Calculations on a (211)-oriented Cr3Si-type V$_3$As surface with DFT (r2SCAN) yield an electron work function of 3.91 eV. With hybrid DFT (HSE06), we obtain for silver gallium ditelluride in I$\bar{4}$2d, #122 a cell volume per atom of 30.9 Å³/atom. Experiment gives it a volume of 29.51 Å³/atom (diffraction). With HSE06, as a correction to r2SCAN+rVV10, we obtain for a (100)-oriented SnAg$_2$TeS$_2$ surface in Cmc2$_1$, #36 an ionisation energy calculated with HSE06 of 5.66 eV and an electron affinity χ of the lowest-energy surface calculated with HSE06 of 4.43 eV. Calculations on CaPd3As2 in C2/m with DFT (r2SCAN) yield an elastic shear modulus of 37 GPa and an E-modulus of 100 GPa. Calculations on a (100)-oriented FeSi-type RuGe surface with DFT (r2SCAN) yield a surface energy σ of 1.77 J m⁻². With r2SCAN+U, we obtain for Co$_{15}$SnC$_{16}$O$_{48}$ in R$\bar{3}$, #148 a theoretical E$_{gap}$ of 2.23 eV. Calculations on a (111)-oriented Al$_3$Os surface in P4$_2$/mnm, #136 with r2SCAN+rVV10 yield an electron work function of 4.39 eV. With hybrid DFT (HSE06), we obtain for Pt3P2S8 in P-3m1 a cell volume per atom of 26.8 Å³/atom. Calculations on AuBe5-type Ni$_5$Zr in F$\bar{4}$3m, #216 with DFT (r2SCAN) yield a largest atom-resolved magnetic moment of 0.72 μ_B, a net magnetization of 0.25 T, a magnitude of the spin polarisation P at the Fermi energy of 60 % and an E(lowest non-FM order) − E(FM) of 67 meV per magnetic atom. Calculations on a (101)-oriented PaErO$_4$ surface in P4/mmm, #123 with DFT (r2SCAN) (remark: 4f levels left out) yield an ionization potential of 6.53 eV. Calculations on HfScSb in I4/mmm, #139 with DFT (r2SCAN) yield a total magnetic moment per atom of 0.00 μ_B/atom. With DFT (r2SCAN), we obtain for the (001) surface of ScHfGe4 in Amm2 a surface energy σ of 1.43 J m⁻².